Computed values

thallium niobate (TlNbO3) (Pm-3m) / r²SCAN / cell volume per atom 13.3 Å3/atom
InBi2Te (R-3m) / r2SCAN+rVV10 / cell volume per atom 31.4 Å3/atom
ScCoNiSi2 (I-4m2) / GGA-PBEsol / cell volume per atom 13.4 Å3/atom
Ga3CaLi (R-3m) / r²SCAN / cell volume per atom 18.6 Å3/atom
RuHfSi (P-62m) / r²SCAN / cell volume per atom 15.5 Å3/atom
PdSrH2 (P42/mmc) / r²SCAN / cell volume per atom 13.7 Å3/atom
K2MgGeI6 (R3) / r2SCAN+rVV10 / cell volume per atom 38.1 Å3/atom
Nb2GeAs (P-6m2) / r²SCAN / cell volume per atom 17.5 Å3/atom
anti-Ruddlesden-Popper Ca4Sb2O / HSE / cell volume per atom 25.6 Å3/atom; vs observed: volume = 25.53 Å³/atom (diffraction)
CuNbO3 (R3c) / r2SCAN+rVV10 / cell volume per atom 11.0 Å3/atom; vs observed: CuNbO3 (C2/m): volume = 13.54 Å³/atom (diffraction)
CoLiAs (P-62m) / r²SCAN / cell volume per atom 13.2 Å3/atom
LiRhBeGe (F-43m) / r²SCAN / cell volume per atom 12.0 Å3/atom
NaBe4P3 (Amm2) / r2SCAN+rVV10 / cell volume per atom 14.9 Å3/atom
OsSrSi3 (I4mm) / r²SCAN / cell volume per atom 18.4 Å3/atom
ScGe2Cl6F (P-6m2) / rev-vdW-DF2 / cell volume per atom 25.6 Å3/atom
AlInSiO4 (Pna21) / r²SCAN / cell volume per atom 15.2 Å3/atom
ZrGeSi (Cmcm) / r²SCAN / cell volume per atom 17.5 Å3/atom
Mo3ZnS4 (P1) / r²SCAN / cell volume per atom 17.8 Å3/atom
holmium oxide (Ho2O3) (P-3m1) / r²SCAN / cell volume per atom 13.2 Å3/atom; vs observed: Ho2O3 (Ia-3): volume = 14.91 Å³/atom (diffraction)
Pd3Tl2Bi (P6/mmm) / r²SCAN / cell volume per atom 22.0 Å3/atom
Hf4Rb8AsF21 (P3m1) / r²SCAN / cell volume per atom 19.1 Å3/atom
NbTi2ScB4 (Pmm2) / r²SCAN / cell volume per atom 11.5 Å3/atom
Lu2AgCuSe4 (Pmn21) / r2SCAN+D4 / cell volume per atom 23.1 Å3/atom
NbTe4I (C2/m) / r2SCAN+D4 / cell volume per atom 38.1 Å3/atom